According to PBEsol+U, HfSiO4 (space group P2_1/c) has a V/N of 10 Å³/atom. Experimentally, HfSiO4 (I41/amd) has a volume of 10.73 Å³/atom (diffraction).
At the DFT-PBEsol level, LiYZnP2 (space group Pmmm) shows a V/N of 16 Å³/atom.
At the PBE+D3(BJ) level, AlB3P4 (space group C2/m) shows a V/N of 16 Å³/atom.
According to PET-OMat-S (machine-learned potential), cubic BaSnO3 (space group Pm-3m) (-1% uniaxial deformation along [001]) has a V/N of 15 Å³/atom. Experimentally, unstrained BaSnO3 (Pm-3m) has a volume of 13.87 Å³/atom (diffraction).
According to DFT-PBEsol, TaV4N5 (space group R-3m) (pressure: 8 GPa) has a V/N of 9 Å³/atom.
At the DFT-PBE level, rock-salt CsCl (space group Fm-3m) shows a V/N of 44 Å³/atom. As measured, CsCl (Fm-3m) has a volume of 43.24 Å³/atom (diffraction).
According to MACE-MPA-0 (machine-learned potential), AgAlAs2P2 (space group C2) (at 1 GPa) has a V/N of 21 Å³/atom.
At the DFT-r2SCAN level, cubic SrTiO3 shows a V/N of 12 Å³/atom. Measurements on it find a volume of 11.91 Å³/atom (diffraction).
At the DFT-r2SCAN level, Nb2InC MAX phase (-0.75% (11-20) biaxial strain) shows a V/N of 16 Å³/atom.
At the r2SCAN+D3(BJ) level, SnTiSSe3 (space group P3m1) shows a V/N of 23 Å³/atom.
At the DFT-PBEsol level, TaNbC (space group P3m1) shows a V/N of 14 Å³/atom.
At the DFT-PBEsol level, WMo2N3 (space group P-6m2) shows a V/N of 10 Å³/atom.
According to DFT-PBEsol, 211 MAX phase Zr2AlC (-2% (0001) biaxial strain) has a V/N of 17 Å³/atom.
At the DFT-PBEsol level, sarcopside-type Ni3P2O8 (space group P21/c) (+1% uniaxial strain along [010]) shows a V/N of 10 Å³/atom. Experiment gives unstrained Ni3P2O8 (P21/c) a volume of 10.65 Å³/atom (diffraction).
According to DFT-PBE, ilmenite-type CaSnO3 (pressure: 3 GPa) has a V/N of 13 Å³/atom. When CaSnO3 (R-3) at ambient pressure is measured, the volume is 13.29 Å³/atom (diffraction).
At the DFT-PBE level, ScCuTe2 (space group P3m1) shows a V/N of 26 Å³/atom.
According to DFT-PBEsol, RbNbO3 (space group P4mm) (remark: doubtful: the cells may differ in a second way, such as a distortion that only some of them made, so their differences needn't come from the stated change) has a V/N of 16 Å³/atom. Experiment gives RbNbO3 (P-1) a volume of 17.24 Å³/atom (diffraction).
According to DFT-PBE, MgZnF4 (space group Cmmm) has a V/N of 12 Å³/atom.
At the DFT (LDA) level, MgO (space group P4_2/mnm) shows a V/N of 12 Å³/atom. Measurements on MgO (Fm-3m) find a volume of 9.35 Å³/atom (300 K, diffraction).
According to DFT-PBE, KScHg2F8 (space group Cm) has a V/N of 22 Å³/atom.
According to Stillinger-Weber (force field), 15R-ZnS (starting from R3m structure 2) has a V/N of 20 Å³/atom. Experiment gives ZnS (R3m) a volume of 19.85 Å³/atom (15-layer polytype, diffraction).
At the WC level, InScN2 (space group P3m1) shows a V/N of 15 Å³/atom.
At the DFT-PBEsol level, Ru2Ir5Co5 (space group P3m1) (+3% (10-10) biaxial strain) shows a V/N of 13 Å³/atom.
At the MACE-MPA-0 (machine-learned potential) level, Na2H2AsI (space group Pm) (remark: doubtful: it relaxed to a cell whose proportions differ from the given one's by over 8%) shows a V/N of 23 Å³/atom.